Compound	Space group	Case	Method	Average volume per atom [Å³ per atom]	lab value
hexagonal barium titanium sulfide	P63/mmc, #194	+1% axial strain in the [1-100] direction	PBE	23.6	unstrained BaTiS3 (P63/mmc): volume 22.92 Å³/atom (diffraction)
RbLi2CuS2	P-6m2, #187	-	PBEsol	19.5	-
15R-SiC	R3m	+0.5% biaxial strain in the (0001) plane	MEAM (force field)	10.4	unstrained SiC (P3m1): volume 10.33 Å³/atom (diffraction)
Cd3Zn	Pm-3m	-	AM05	19.2	-